lautite (CuAsS) [Pnma, No. 62] was studied in PET-OMAD-S (machine-learned potential), where its volume equals 19 A^3/atom. As measured, it has a volume of 19.35 Å³/atom (298 K, diffraction).
Within r²SCAN, tetragonal LaNaOS [P4/nmm, No. 129] is found to have a volume of 20 A^3/atom.
Within r²SCAN, tetragonal CuZnHgBSe4 [I-4, No. 82] is found to have a volume of 21 A^3/atom.
rhombohedral Na2ScO6I [R-3, No. 148] was studied in rVV10, where its volume equals 12 A^3/atom.
cubic Be2RuH6 [Fm-3m, No. 225] was studied in GGA-PBEsol, where its volume equals 6 A^3/atom.
Within MACE-MPA-0 (machine-learned potential), trigonal Nb3Ti2Mo4 [P-3m1, No. 164] is found to have a volume of 17 A^3/atom.
monoclinic Zr2MoS6 [C2/m, No. 12] was studied in r2SCAN+rVV10, where its volume equals 22 A^3/atom.
Within MACE-MPA-0 (machine-learned potential), h-yttrium indium oxide is found to have a volume of 15 A^3/atom. In experiments on it, the volume is 13.86 Å³/atom (diffraction).
Within MS-PBEl, cubic TiOs2Ge [Fm-3m, No. 225] is found to have a volume of 14 A^3/atom.
chalcopyrite zinc tin nitride ((001) in-plane biaxial strain of -1%) was studied in PET-MAD-S 1.6 (machine-learned potential), where its volume equals 13 A^3/atom.
Within r2SCAN+SOC, tetragonal Zr8CuRuRh2 [I4/mmm, No. 139] is found to have a volume of 19 A^3/atom.
tetragonal Y2ZnIn [P4/mmm, No. 123] (uniaxially strained by -1.2% along [001]) was studied in HSE, where its volume equals 25 A^3/atom.
Within GGA-PBEsol, rhombohedral Al5P4As [R3m, No. 160] is found to have a volume of 21 A^3/atom.
Within GGA-PBEsol, SrAg2GeS4 [I222] is found to have a volume of 22 A^3/atom.
Within r²SCAN, monoclinic Ba2Ag2O3 [C2/m, No. 12] is found to have a volume of 23 A^3/atom.
Within HSE12s, cubic Laves phase ZrNi2 is found to have a volume of 14 A^3/atom. In experiments on it, the volume is 13.78 Å³/atom (diffraction).